With r²SCAN, we obtain for SiC (space group P63/mmc) a density of states N(E) averaged over approximately EF ± 0.2 eV of 0.073 states/eV per atom and an E − E(P3m1) of 850.9 meV atom⁻¹.
Calculations on L12 Al3Sc (P = 8 GPa) with PBEsol yield an average volume per atom of 15.7 A^3/atom.
With LDA, we obtain for ZrOHCl (space group Pmm2, No. 25) (remark: doubtful: it includes the strain energy of another functional's geometry) a ΔHf of -1.59 eV atom⁻¹.
Calculations on NbNO (space group I4_1md, No. 109) (-1.5% (001) biaxial strain) with HSE06@PBE yield a calculated Eg of 2.51 eV. Experimentally, NbNO (P21/c) has a band gap of 2.1 eV (film).
With PBE, we obtain for AgCo (space group P-6m2, No. 187) a ⟨vF⟩ of 3.372 10⁵ m/s, a spin polarisation of the electronic states near the Fermi level of -70.44 % and a largest single-site spin moment (m_max) of 1.831 μ_B.
With PBEsol, we obtain for Pt2Si (space group Pnma, No. 62) an average volume per atom of 14.5 A^3/atom. In experiments on Pt2Si (I4/mmm), the volume is 15.49 Å³/atom (diffraction).
Calculations on ZnCd3SSe3 (space group Pm, No. 6) (at the lattice parameters of Mn3ZnSSe3) with AM05 yield a calculated Eg of 0.89 eV.
With PBE, we obtain for cubic perovskite NbKO3 an E − E(R3m) of 13.84 meV atom⁻¹.
With PET-MAD-S 1.6 (machine-learned potential), we obtain for ZnCsF3 (space group Pm-3m, No. 221) a bulk modulus B0 of 76 GPa.
With PBEsol, we obtain for K2GeF6 (space group P-3m1) (+0.5% uniaxial strain along [0001]) a frequency of the lowest Γ-point optical mode (negative values denote imaginary frequencies) of 78.00 1/cm, an average ε∞ of 2.100, a long-wavelength index of refraction (isotropic average) of 1.449 and a ne − no of -0.014. Measurements on unstrained K2GeF6 (P-3m1) find a refractive index of 1.383 (single crystal, at 589 nm, in the basal plane).
Calculations on PdPtSi2 (space group Pmc2_1, No. 26) (+2% axial strain along [001] at fixed cross-section) with r²SCAN yield a density of states N(E) averaged over approximately EF ± 0.2 eV of 0.237 states/eV per atom, an E_strained − E_unstrained of 5.197 meV atom⁻¹ and a uniaxial stress (+ tensile, − compressive) of 5.188 GPa.
With PBE, we obtain for Sn2GeSi3N8 (space group Pm) (+2.25% shear strain between [010] and [100]) a CBM effective mass of 0.32 mₑ.